{"formula": "CuO", "sg": "P63mc", "case": "(10-10) surface, 5.4 Å film", "xc": "LDA", "mean density of states in a window of roughly ±0.2 eV centred on E_F [states/eV per atom]": 0.706}
{"formula": "Nb1 Ru2 Ti1", "sg": "#225", "case": "(110)-oriented surface, 8.7 Å film", "xc": "optB88-vdW", "remark": "doubtful", "mean density of states in a window of roughly ±0.2 eV centred on E_F [states/eV per atom]": 0.668}
{"formula": "C6 Li1 Na5", "sg": "#44", "case": "(010)-oriented surface, 12.1 Å film", "xc": "r2SCAN+D3(BJ)-ATM", "calculated VBM–CBM gap [eV]": 3.7}
{"formula": "B1 C1 Ti2", "sg": "#11", "case": "(100)-oriented surface, 13.1 Å film", "xc": "rev-vdW-DF2", "electron work function [eV]": 3.5}
{"formula": "Co1 Fe1 Si2", "sg": "#4", "case": "(100)-oriented surface, 4.4 Å film", "xc": "PBEsol", "largest on-site spin moment [Bohr magnetons]": 1.738}
{"formula": "C1 Ge2 Si3", "sg": "#156", "case": "(11-20)-oriented surface, 7.2 Å film", "xc": "LDA", "surface energy per unit area [J m-2]": 0.8}
{"formula": "Pb3 Se2 Sn2 Te3", "sg": "#44", "case": "(010)-oriented surface, 9.4 Å film", "xc": "PBEsol", "surface energy per unit area [J m-2]": 0.2}
{"formula": "Cu1 Mg2 O4 Zn1", "sg": "#47", "xc": "LDA", "cell volume per atom [Å³ per atom]": 9}
{"formula": "PbCdSeTe", "sg": "R3m", "case": "(11-20) surface, 8.5 Å film", "xc": "LDA", "E_vac − E_VBM [eV]": 4.9}
{"formula": "Au1 Ga1 Li2", "sg": "#216", "case": "(110)-oriented surface, 8.7 Å film", "xc": "LDA", "electron work function [eV]": 4.1}
{"formula": "Ba2 Cu2 La1 O8 Ta1", "sg": "#123", "case": "neutral tantalum antisite on the copper site, 28-atom cell, from the pure elements", "xc": "PET-OMAD-S (machine-learned potential)", "defect formation enthalpy ΔH_f [eV]": -5.1}
{"formula": "Al1 Br5 Cl1 Sc1", "sg": "#1", "xc": "PBE", "remark": "doubtful", "CBM effective mass [m_0]": 1.14}
{"formula": "MgCd2Zn3O6", "sg": "P3m1", "xc": "HSEsol", "calculated largest gap near E_F [eV]": 1.375, "calculated occupied-unoccupied gap [eV]": 1.375}
{"formula": "pyrite TiO2", "xc": "MACE-MPA-0 (machine-learned potential)", "cell volume per atom [Å³ per atom]": 10, "measured": "TiO2 (P42/mnm): volume 10.39 Å³/atom (300 K, diffraction)"}
{"formula": "anti-ReO3 Cu3N", "xc": "r²SCAN", "lattice constant a [Å]": 3.795, "measured": "a = 3.813 Å (anti-ReO3 type)"}
{"formula": "Mn1 Sn2", "sg": "#140", "case": "molybdenum atom occupying a manganese lattice site, 12.5% Mo", "xc": "PBE", "lattice constant a [Å]": 6.653, "cell parameter along the c axis [Å]": 5.412, "⟨d⟩ from the doped site to its 10 NNs [Å]": 2.835, "volumetric strain based on volume per atom [%]": 1.225}